First-principles data

When MoCrN2 (space group No. 156) (sheared by +2.25% between the [11-20] and [0001] axes) is calculated with rSCAN (remark: doubtful), the calculated band gap is 0.00 eV. When a two-dimensional (2D) nanosheet of GeYSbSe4 (in the unit cell of GeBiSbSe4) is calculated with GLLB-SC, the calculated band gap is 2.02 eV. Experiment gives unstrained CaF2 (fluorite, Fm-3m) a band gap of 12.0 eV. We ran PBE0@PBE on fluorite calcium fluoride (+1% strain applied along the [001] axis) and found that its calculated band gap is 9.94 eV. We ran mBJ on InScO3 (space group No. 161) (+2.4% (0001) biaxial strain) and found that its calculated band gap is 4.55 eV. We ran GW (G0W0@PBE) on ZnCdMgO3 (space group No. 156) (+2% biaxial strain parallel to (11-20), zero out-of-plane strain) and found that its calculated band gap is 2.05 eV. When Sn2GeSiO8 (space group Cmmm) (-1.5% biaxial strain in the (010) plane) is calculated with LAK, the calculated band gap is 2.91 eV. When Bi2LaCsO7 (space group No. 123) (in the unit cell of CsLaNb2O7) is calculated with PBE, the calculated band gap is 0.00 eV. We ran PBE on Al2Sn2AgNi (space group No. 187) (in the unit cell of SbAgSn2Al2) and found that its calculated band gap is 0.00 eV. When Na2La2SbCl5 (space group I4/mmm) (at 4 GPa) is calculated with PBE+D3, the calculated band gap is 0.00 eV. When Ti2HfGeO8 (space group No. 44) is calculated with HSE06, the calculated band gap is 3.05 eV. We ran LDA on CdSnCaO3 (space group No. 99) (in the unit cell of CaSnZnO3) and found that its calculated band gap is 0.00 eV. We ran PBE on HfSiC2 (space group No. 186) (-1.6% (0001) biaxial strain) and found that its calculated band gap is 0.76 eV. When a sheet of PbCl2 is calculated with HSE06, the calculated band gap is 4.05 eV. When MoWTi2Si4 (space group No. 6) (+3% (001) biaxial strain) is calculated with SCAN, the calculated band gap is 0.00 eV. We ran PBE0 on SnTiSr2O6 (space group No. 225) and found that its calculated band gap is 5.62 eV. When inverse trirutile iron tellurate (FM ordering) is calculated with PBEsol, the calculated band gap is 0.00 eV. When rock-salt tantalum carbide (at p = 2.5 GPa) is calculated with PBE, the calculated band gap is 0.00 eV. When unstrained ThO2 (fluorite (cubic), Fm-3m) is measured, the band gap is 5.4 eV (single crystal, spectroscopic ellipsometry). We ran PBEsol+D3(BJ)-ATM on thorium dioxide (space group No. 225) (+2% (001) biaxial strain) and found that its calculated band gap is 4.30 eV. When Mg2Cd3SeTe4 (space group Cm) (-1.5% uniaxial strain along [010]) is calculated with PBE0@PBE, the calculated band gap is 2.43 eV. Experimentally, unstrained GeO2 (rutile, P42/mnm) has a band gap of 4.68 eV (10 K, optical absorption). We ran HSE06@PBE on rutile GeO2 (space group P42/mnm) (+1.5% biaxial strain in the (001) plane) and found that its calculated band gap is 2.85 eV. When Ta3Ca2NaO10 (space group No. 123) is calculated with r2SCAN, the calculated band gap is 2.75 eV. When NbHf2FeO8 (space group No. 35) is calculated with TPSS (remark: doubtful: the gap is so narrow that the bands may be crossed or inverted), the calculated band gap is 0.12 eV. We ran MS2 on ZnPdSr2Si6 (space group No. 8) (at p = 10 GPa) and found that its calculated band gap is 0.00 eV. We ran optB88-vdW on MoIrO5 (space group No. 51) (sheared by +3.6% between the [001] and [010] axes) and found that its calculated band gap is 0.00 eV. We ran HSE06@PBE on Mg3BeO4 (space group No. 156) and found that its calculated band gap is 5.68 eV. When NiW (space group No. 123) (-1.6% (001) biaxial strain) is calculated with rSCAN, the calculated band gap is 0.00 eV. We ran HSE06 on a two-dimensional (2D) nanosheet of Sc2SeTe2 and found that its calculated band gap is 1.03 eV. When TaWS4 (space group No. 11) (at p = 6 GPa) is calculated with PBE+D3(BJ), the calculated band gap is 0.00 eV. We ran GFN1-xTB (tight binding) on Ge7C (space group No. 31) and found that its calculated band gap is 0.00 eV. When PbSrHfSnO6 (space group Pmmm) (at 6 GPa) is calculated with HSE06@PBE, the calculated band gap is 4.64 eV. When ordered PbS0.75Se0.25 (space group No. 166) (-3% (0001) biaxial strain) is calculated with PBE0, the calculated band gap is 0.63 eV. When In2Ca2O5 (space group No. 46) (in the unit cell of Sr2In2O5) is calculated with PBEsol+D3(BJ), the calculated band gap is 0.80 eV.